DFT results

Calculations on cubic TiFeIrGa [No. 216] with hybrid DFT (HSE06) yield a cell volume per atom of 13.2 Å³ per atom. With DFT (r2SCAN), we obtain for rhombohedral Lu$_{2}$NAs [No. 166] a cell volume per atom of 17.7 Å³ per atom. Calculations on cubic Pt$_{3}$Au [No. 221] with LAK yield a cell volume per atom of 16.8 Å³ per atom. Calculations on orthorhombic Ti$_{3}$Ge [No. 63] with PET-OMat-S (machine-learned potential) yield a cell volume per atom of 16.1 Å³ per atom. As measured, AmOCl (P4/nmm) has a volume of 18.08 Å³/atom (diffraction). With DFT (r2SCAN), we obtain for tetragonal AmOCl [No. 129] a cell volume per atom of 18.1 Å³ per atom. With DFT (r2SCAN), we obtain for monoclinic CsKCeI$_{5}$Br [No. 8] (1 + 1 superlattice) a cell volume per atom of 46.2 Å³ per atom. Calculations on orthorhombic MoWSiGe$_{3}$ [No. 38] (1 + 1 superlattice) with PET-MAD-S 1.6 (machine-learned potential) yield a cell volume per atom of 14.6 Å³ per atom. Calculations on trigonal Ag$_{4}$PtAu [No. 164] (4 + 4 superlattice) with DFT (PBEsol) yield a cell volume per atom of 16.3 Å³ per atom. Calculations on tetragonal Hf$_{4}$Fe$_{3}$Ir [No. 123] with DFT-LDA yield a cell volume per atom of 15.0 Å³ per atom. Calculations on Hf2Zr2C2SeS [P-6m2] (3 + 3 superlattice) with DFT (r2SCAN) yield a cell volume per atom of 15.7 Å³ per atom. With MACE-MPA-0 (machine-learned potential), we obtain for monoclinic WV$_{2}$Re$_{2}$Al [No. 6] (2 + 2 superlattice) a cell volume per atom of 14.9 Å³ per atom. With vdW-DF2, we obtain for orthorhombic SnGeSi$_{2}$C$_{2}$ [No. 25] (2 + 2 superlattice) a cell volume per atom of 16.8 Å³ per atom. Calculations on tetragonal LaAg$_{2}$Al$_{2}$ [No. 139] with DFT (PBEsol) yield a cell volume per atom of 20.9 Å³ per atom. Experiment gives IrSi (Pnma) a volume of 13.99 Å³/atom (diffraction). With DFT (PBEsol), we obtain for MnP-type IrSi a cell volume per atom of 14.0 Å³ per atom. With PET-OMAD-S (machine-learned potential), we obtain for orthorhombic BaPt$_{2}$CuAgAu [No. 66] (1 + 1 superlattice) a cell volume per atom of 19.4 Å³ per atom. With DFT (r2SCAN), we obtain for orthorhombic La2Au2AlInGa4 [Pmm2, #25] (superlattice with 2/2 periodicity) a cell volume per atom of 21.3 Å³ per atom. Calculations on orthorhombic FeCoSi [No. 62] with DFT (PBEsol) yield a cell volume per atom of 10.9 Å³ per atom. With PET-OMat-S (machine-learned potential), we obtain for monoclinic Ti$_{4}$InPb [No. 12] (2 + 2 superlattice) a cell volume per atom of 19.0 Å³ per atom. Calculations on tetragonal Co$_{6}$AlGa [No. 123] (1 + 1 superlattice) with MACE-MPA-0 (machine-learned potential) yield a cell volume per atom of 11.5 Å³ per atom. With DFT (r2SCAN), we obtain for orthorhombic VZnAlGa [No. 25] (2 + 2 superlattice) a cell volume per atom of 14.2 Å³ per atom. Calculations on rhombohedral CsTmO$_{2}$ [No. 166] with OFR2 yield a cell volume per atom of 17.7 Å³ per atom. With DFT (PBEsol), we obtain for tetragonal LuScSe$_{4}$ [No. 99] (3 + 3 superlattice) a cell volume per atom of 20.5 Å³ per atom. With DFT (PBEsol), we obtain for rhombohedral Ga$_{2}$GeTe [No. 166] a cell volume per atom of 21.4 Å³ per atom. With EAM (force field), we obtain for orthorhombic Ni$_{2}$Pd$_{3}$Au [No. 65] a cell volume per atom of 14.1 Å³ per atom.